Calculated properties

LaSn2Sb in P4/mmm
functional: DFT-PBEsol
cell volume per atom: 26.7 A^3/atom

BaTeSe2 in P4mm, -2% biaxial strain in the (001) plane
functional: BEEF-vdW
remark: doubtful: the k-points may have missed a band edge, or a crossing of bands
average DOS within approximately ±0.2 eV of the Fermi level: 0.015 states/eV per atom

BeMgCd2Te3Se in Cm
functional: DFT-HSE06
remark: doubtful: it includes the strain energy of another functional's geometry
energy relative to the composition-weighted average of BeMgCd2Te4 and BeMgCd2Se4 in their P-42m forms: 13.43 meV/atom

hexagonal lithium iodate, +1.6% biaxial strain in the (0001) plane, other dimensions held
functional: DFT-HSE06
theoretical lowest direct band-gap energy E_dir: 5.289 eV

Ba2IrNiO6 in Fm-3m
functional: TM
maximum local spin moment: 1.709 μB

Cs2KMoBrF5 in I4mm, -3% biaxial strain in the (001) plane
functional: DFT (LDA)
maximum local spin moment: 2.514 μB

alpha-ThSi2-type LaSi2 in I41/amd
functional: DFT (LDA)
softest optical mode frequency at q = 0 (negative if unstable): 112.0 cm-1

fluorite-type AuIn2, -0.8% uniaxial strain along [111]
functional: DFT-r2SCAN
average DOS within approximately ±0.2 eV of the Fermi level: 0.330 states/eV per atom
mean Fermi speed: 12.12 10⁵ m/s
E(ε) − E(0): 0.075 meV/atom
uniaxial normal stress (compression negative): -0.309 GPa

Sc3GaO in Pm-3m
functional: DFT (LDA)
average DOS within approximately ±0.2 eV of the Fermi level: 0.541 states/eV per atom

Ru2Co2Ni in P2/m, -1% biaxial strain in the (001) plane
functional: rev-vdW-DF2
total magnetic moment per atom: 0.72 Bohr magnetons per atom

SrCaZnGa in F-43m
functional: DFT (LDA)
cell volume per atom: 24.6 A^3/atom

LiSrAs in P63/mmc
functional: HSE06+BSE
median ħω of optical transitions: 3.427 eV

Ag7Sn in Fm-3m, +0.5% biaxial strain in the (111) plane
functional: DFT-r2SCAN
average DOS within approximately ±0.2 eV of the Fermi level: 0.242 states/eV per atom
E(ε) − E(0): 0.472 meV/atom
avg. in-plane stress (+ = tension): 0.836 GPa

CoBi2O6 in P-31m
functional: DFT-r2SCAN
maximum local spin moment: 2.707 μB

Ca2ScNbO6 in Fm-3m
functional: BEEF-vdW
enthalpy of formation: -3.10 eV atom⁻¹

In5P4As in I-4m2
functional: DFT-r2SCAN
bulk modulus: 66 GPa

ordered Ta1.5Nb0.5Cr in P4/mmm, on the lattice of Ta3NbMo2
functional: DFT-PBEsol
softest optical mode frequency at q = 0 (negative if unstable): 43.10 cm-1

ZnYScAl in F-43m
functional: DFT-HSE06
enthalpy of formation: -0.45 eV atom⁻¹

NaCuS in F-43m
functional: DFT-HSE06
theoretical lowest direct band-gap energy E_dir: 1.583 eV

CaLi in Pm-3m
functional: DFT (LDA)
cell volume per atom: 28.8 A^3/atom

KRb2InCl6 in R-3, on the lattice of Cs2KInCl6
functional: DFT-PBEsol
remark: without LO-TO splitting
highest phonon wavenumber at q = 0 (without LO–TO splitting): 265 cm-1

Ba2TiSnSe6 in Fm-3m
functional: DFT-HSE06
theoretical E_gap: 0.00 eV

B20 nickel monosilicide, -1.2% uniaxial strain along [001]
functional: DFT-HSE06
cell volume per atom: 11.1 A^3/atom
experiment: unstrained NiSi (Pnma): volume = 12.15 Å³/atom (diffraction)

CsKTlTaSe4 in I222
functional: DFT (LDA)
theoretical E_gap: 2.15 eV

TlCuAgInCl6 in R3
functional: DFT-PBEsol
mean electronic dielectric constant ε∞: 3.969
isotropically averaged refractive index n(λ → ∞): 1.992

Ba3SrN4I2 in P1
functional: r2SCAN-L
theoretical E_gap: 0.00 eV

ordered In0.25Ga0.75N in Pmm2, at 4 GPa
functional: DFT-PBEsol
theoretical lowest direct band-gap energy E_dir: 0.971 eV
experiment: In0.25Ga0.75N (alloy, P63mc): band gap = 2.55 eV (film, 105 nm, 295 K, optical transmission)

TaVSiC3 in P3m1
functional: DFT (LDA)
remark: doubtful: it includes the strain energy of another functional's geometry
enthalpy of formation: 0.10 eV atom⁻¹

WHfS3Se in P3m1
functional: r2SCAN+rVV10
crystal density: 7.178 g/cm3
average nearest-neighbor distance ⟨dNN⟩: 2.497 Å
unit cell dimension a: 3.474 Å
c-axis lattice parameter: 11.90 Å
⟨dNN⟩ (W site, 6-fold coordination): 2.506 Å

ordered In0.2Al0.8Sb0.4P0.6 in Cm
functional: PBEsol+D3(BJ)
enthalpy of formation: -0.22 eV atom⁻¹

CaPdCoP2 in F222
functional: r2SCAN+rVV10
theoretical E_gap: 0.00 eV

Pt4Au in C2/m
functional: DFT-r2SCAN
unit cell dimension a: 4.830 Å
unit cell dimension b: 2.790 Å
c-axis lattice parameter: 11.77 Å
crystal density: 20.67 g/cm3
average nearest-neighbor distance ⟨dNN⟩: 2.788 Å
conventional-cell β: 98.03 deg